Computed values

Task: estimate the r²SCAN+rVV10 result for LaCu2 [P6/mmm].
Answer: maximum plasma frequency over all directions 5.75 eV and ħω_p,max − ħω_p,min 1.35 eV

Q: What does DFT-HSE06 give for tetragonal cesium silver bismuth bromide?
A: The calculated E_g is 2.2 eV.
Measurements on it find a band gap of 1.97 eV (tetragonal double perovskite, 25 K, optical absorption).

Task: estimate the an independent-particle absorption spectrum (r²SCAN, shifted to HSE06's gap) result for NbOCl2 (niobium oxide dichloride) [C2].
Answer: IPA optical dielectric constant 5.19, IPA birefringence Δn(0) in the static limit 0.496, index of refraction n(λ → ∞) at the independent-particle level 2.28 and calculated offset of the absorption edge above E_g 0.20 eV

Task: estimate the DFT-r2SCAN result for Sr2Sn3Bi3 [R-3m].
Answer: volume per atom 31 Å3/atom

Q: What does DFT-r2SCAN give for Cs2Nb3Sn5Br [P-6m2]?
A: The ω_p,mid/ω_p,min is 13.2.

Task: estimate the DFT-r2SCAN result for SrBi3 [I4/mmm].
Answer: ρ 9.10 g cm⁻³, energy above the lowest-energy combination of other phases 83 meV atom⁻¹, cohesive energy 2.61 eV per atom and DOS(E_F) 0.53 per eV per atom

Task: estimate the rev-vdW-DF2 result for TlIrI6 [R-3].
Answer: energy above the lowest-energy combination of other phases 122 meV atom⁻¹ and DOS(E_F) 1.32 per eV per atom

Task: estimate the DFT-HSE06 result for ordered Mg0.8Hg0.2O [R-3m].
Answer: calculated E_g 2.6 eV

Task: estimate the DFT-r2SCAN result for TlSCN (thallium thiocyanate) [Pbcm].
Answer: total magnetic moment per atom 0.0 Bohr magnetons per atom

Task: estimate the r²SCANh result for PdCuAl2 [Fm-3m].
Answer: ρ 6.86 g cm⁻³

Task: estimate the r²SCAN, from the optical spectrum result for Ca2AgSi3 [Fmmm].
Answer: Drude plasma frequency 1.93 eV

Q: What does optB86b-vdW give for ordered Sn0.5Ge0.5F2 [P21]?
A: The calculated direct gap E_g^dir is 3.71 eV.